Q: What does PBE give for orthorhombic Cu3PBi [Pmm2]?
A: The average volume per atom is 19 A^3/atom.

Q: What does PET-OMat-S (machine-learned potential) give for ZrNiAl [P-62m]?
A: The average volume per atom is 16 A^3/atom.

Q: What does MACE-MPA-0 (machine-learned potential) give for hexagonal CdIrTh [P-62m]?
A: The average volume per atom is 23 A^3/atom.

Q: What does MACE-MPA-0 (machine-learned potential) give for Mn2Pt3Ni3 [P4mm] (+3% uniaxial strain along [100])?
A: The average volume per atom is 14 A^3/atom.

Task: estimate the PET-MAD-S 1.6 (machine-learned potential) result for ε-SnAg3 [Pmmn] (biaxially strained by +1.5% in the (010) plane).
Answer: average volume per atom 19 A^3/atom
Experimentally, unstrained SnAg3 (Pmmn) has a volume of 18.49 Å³/atom (diffraction).

Task: estimate the PET-OMAD-S (machine-learned potential) result for WMo2 [C2/m] (-1% biaxial strain in the (001) plane).
Answer: average volume per atom 15 A^3/atom

Task: estimate the PBE result for tetragonal Co2GdGeSi [I4mm].
Answer: average volume per atom 15 A^3/atom

Q: What does PET-OMat-S (machine-learned potential) give for monoclinic AlGaCu2O4 [C2/m] (biaxially strained by -0.5% in the (001) plane)?
A: The average volume per atom is 11 A^3/atom.

Q: What does LDA give for hexagonal PbZnCd [P-6m2] (at p = 8 GPa)?
A: The average volume per atom is 20 A^3/atom.

Task: estimate the PBE result for cubic ZrO2 [Fm-3m].
Answer: average volume per atom 11 A^3/atom
Measurements on it find a volume of 11.34 Å³/atom (diffraction).

Task: estimate the PET-OMat-S (machine-learned potential) result for Hf2ZrNbO8 [Pmm2] (+2% biaxial strain in the (001) plane).
Answer: average volume per atom 12 A^3/atom

Q: What does PBEsol give for orthorhombic InSbS4 [Cmmm] (at p = 8 GPa)?
A: The average volume per atom is 21 A^3/atom.

Task: estimate the PBE result for tetragonal Bi2SnSr [I4/mmm].
Answer: average volume per atom 32 A^3/atom

Task: estimate the CHGNet 0.3.0 (machine-learned potential) result for hexagonal InNi2 (at p = 2.5 GPa).
Answer: average volume per atom 14 A^3/atom
Experimentally, InNi2 (P63/mmc) at ambient pressure has a volume of 12.97 Å³/atom (diffraction).

Task: estimate the PBEsol result for rhombohedral CoMgSr3O6 [R-3c] (treated as non-magnetic).
Answer: average volume per atom 13 A^3/atom

Q: What does PBEsol give for W3Nb5 [Cmm2]?
A: The average volume per atom is 17 A^3/atom.

Task: estimate the MACE-MPA-0 (machine-learned potential) result for Eu2GaAl3 [R-3m].
Answer: average volume per atom 22 A^3/atom

Q: What does r2SCAN give for hexagonal InPd2La [P63/mmc] (at p = 4 GPa)?
A: The average volume per atom is 21 A^3/atom.
Experiment gives InPd2La (P63/mmc) at ambient pressure a volume of 21.84 Å³/atom (293 K, diffraction).

Task: estimate the MACE-MPA-0 (machine-learned potential) result for rhombohedral AlIn3O6 [R3] (biaxially strained by -3.6% in the (0001) plane).
Answer: average volume per atom 11 A^3/atom

Task: estimate the SevenNet-l3i5 (machine-learned potential) result for Ca2BiTaO6 [P21/c].
Answer: average volume per atom 14 A^3/atom

Task: estimate the SevenNet-0 (machine-learned potential) result for rhombohedral SnZn2GeO6 [R3] (+2% [0001] uniaxial strain).
Answer: average volume per atom 11 A^3/atom

Task: estimate the PET-OMat-S (machine-learned potential) result for trigonal ZnCdS2 [P3m1] (biaxially strained by -2.4% in the (10-10) plane).
Answer: average volume per atom 23 A^3/atom

Task: estimate the r2SCAN result for InAlGa2N3P [Pm].
Answer: average volume per atom 14 A^3/atom

Task: estimate the PBEsol result for Sc2O3 [P6/mmm].
Answer: average volume per atom 15 A^3/atom
As measured, Sc2O3 (Ia-3) has a volume of 11.89 Å³/atom (296 K, diffraction).